Simulation summary

LDA run on tetragonal B2NAs (space group No. 115), (110) plane strained biaxially by +1%, remaining dimensions unchanged finished: calculated band gap = 0.0 eV
LDA run on cinnabar (HgS) finished: calculated band gap = 0.9 eV; vs observed: band gap 2.1 eV (red HgS)
HSE06@PBE run on trigonal Zn2HgCd3Se6 (space group No. 156), (0001) in-plane biaxial strain of +0.75% finished: calculated band gap = 0.9 eV
HSE06@PBE run on monoclinic Rb4Si2GeCS2 (space group No. 8), uniaxially strained by +1.6% along [100] finished: calculated band gap = 1.6 eV
PBEsol run on MgZrF6 (space group Fm-3m), at 5 GPa finished: calculated band gap = 6.9 eV
PBEsol run on tetragonal ZrAl2BaSe6 (space group No. 121) finished: calculated band gap = 0.0 eV
r2SCAN run on cubic perovskite SnSrO3, pressurized to 2.5 GPa finished: calculated band gap = 2.4 eV; vs observed: SnSrO3 (Pnma) at ambient pressure: band gap 4.1 eV
GW (G₀W₀@PBE) run on fluorite-type PbF2, (001) in-plane biaxial strain of -1.2% finished: calculated band gap = 6.2 eV; vs observed: unstrained PbF2 (CaF2 type, Fm-3m): band gap 5.0 eV (approximate)